DFT results

According to HSE06, O9Pb3Ti2Zr [Cmm2] has a calculated min. direct gap of 4.190 eV.

According to r2SCAN+SOC, a freestanding sheet of Cl2PSbSn2 has an effective mass of electrons of 0.14 m₀.

According to MACE-MPA-0 (machine-learned potential), AlAu2Mg [P63/mmc] (-2% uniaxial strain parallel to [0001]) has a cell volume per atom of 18.1 Å³ per atom.

According to PBE, AlAs3Ga2 [I-4m2] ((001) biaxial strain, ε = +2%) has a lattice parameter along the a axis of 4.148 Å, a lattice constant c of 16.88 Å, a density ρ of 4.475 g/cm^3, an average nearest-neighbor distance ⟨d_NN⟩ of 2.503 Å, a distance from arsenic to the closest atom in its first coordination shell of 2.498 Å and a longest As bond length in the first coordination shell of 2.512 Å.

At the PBEsol level, hexagonal tungsten disilicide ((11-20) biaxial strain, ε = -1%) shows a strain energy per atom of 4.619 meV/atom and a mean in-plane stress σ_∥ (positive = tensile) of -5.599 GPa.

At the PBE+D3(BJ) level, ILuPTl [R3m] ((0001) biaxial strain, ε = -1.2%) shows a strain energy per atom of 2.212 meV/atom and a mean in-plane stress σ_∥ (positive = tensile) of -0.982 GPa.

According to PBEsol, CoCu2S4Si [I-42m] ((001) biaxial strain, ε = +0.8%) has an electronic density of states near the Fermi level (within about 0.4 eV) of 0.429 states/eV per atom, a maximum site-projected spin moment of 1.893 μB and a strain energy per atom of 0.559 meV/atom.

According to PBEsol, Ge2HfO8Zr [P422] has an effective mass of electrons of 1.23 m₀.

According to AM05, Ni2Pd [Immm] (+1.5% uniaxial strain parallel to [001]) has an electronic density of states near the Fermi level (within about 0.2 eV) of 1.766 states/eV per atom, an average band velocity magnitude at E_F of 2.220 10⁵ m/s, a spin polarization near E_F of -82.46 % and a maximum site-projected spin moment of 0.751 μB.

As measured, BiTeCl (P63mc) has a band gap of 0.77 eV (an absorption edge that doping may raise slightly, at 5 K, by infrared transmission, on thin flakes). According to PBE+D3(BJ), bismuth tellurochloride (BiTeCl) [P63mc] has a calculated band-gap energy of 1.19 eV.

At the PBEsol level, Li2PPbSb [P4mm] (with the lattice vectors of Li2PbPAs) shows an average nearest-neighbor distance ⟨d_NN⟩ of 2.605 Å and a ⟨d⟩ from the Sb site to its 5 NNs of 2.733 Å.

According to PBEsol, half-Heusler HfNiSi ((001) biaxial strain, ε = -1.5%) has a hole effective mass (harmonic mean over directions) of 0.683 m₀, a strain energy per atom of 7.513 meV/atom and a mean in-plane stress σ_∥ (positive = tensile) of -5.157 GPa.

As measured, SiO2 (P42/mnm) at ambient pressure has an optical gap of 8.75 eV (single crystal, 290 K, optical absorption threshold). At the GW (G0W0 from PBEsol) level, stishovite (SiO2) [P42/mnm] (at 2.5 GPa) shows a calculated min. direct gap of 8.335 eV.

According to PBE, Cu3O4Zn [Imm2] has a cell volume per atom of 11.4 Å³ per atom.

At the PET-OMat-S (machine-learned potential) level, In8LaMn4 [I4/mmm] shows a lowest q = 0 optical phonon frequency ν_opt (minus sign if imaginary) of 68.51 cm-1.

According to PBE0@PBE, S2Se4Sn3 [C2/m] ((100) biaxial strain, ε = +0.5%) has a calculated band-gap energy of 1.88 eV.

At the PBEsol level, MgZnAl4O8 [F-43m] (+1.5% biaxial strain in the (111) plane) shows a cell volume per atom of 9.7 Å³ per atom.

At the r2SCAN level, Cr3Mn3Na4O12 [F222] shows a magnetic moment per atom of 0.86 μB per atom.

According to PET-MAD-S 1.6 (machine-learned potential), C15 Pd2Sr has a polycrystalline longitudinal sound velocity of 3.970 km s⁻¹, a polycrystalline shear wave velocity of 1.885 km s⁻¹ and a θ_D from the mean sound velocity of 231.8 K.

At the PBEsol level, Be3CdS3Se [P3m1] (remark: without LO-TO splitting) shows a highest Γ-point phonon frequency of 633 cm-1.

According to CHGNet 0.3.0+D3(BJ) (machine-learned potential), Ba2O6SnTi [Pmm2] ((001) biaxial strain, ε = +2%) has a strain energy per atom of 9.009 meV/atom and a mean in-plane stress σ_∥ (positive = tensile) of 4.990 GPa.

At the PBE level, Cd2GeLi4S8Sn [Pm] shows a calculated min. direct gap of 2.182 eV.

According to optB88-vdW, SSeSnZn [P-6m2] has a cell volume per atom of 30.6 Å³ per atom.

As measured, Sr2ZnWO6 (P21/c) has a volume of 12.52 Å³/atom (diffraction). At the LDA level, monoclinic strontium zinc tungstate shows a cell volume per atom of 12.1 Å³ per atom.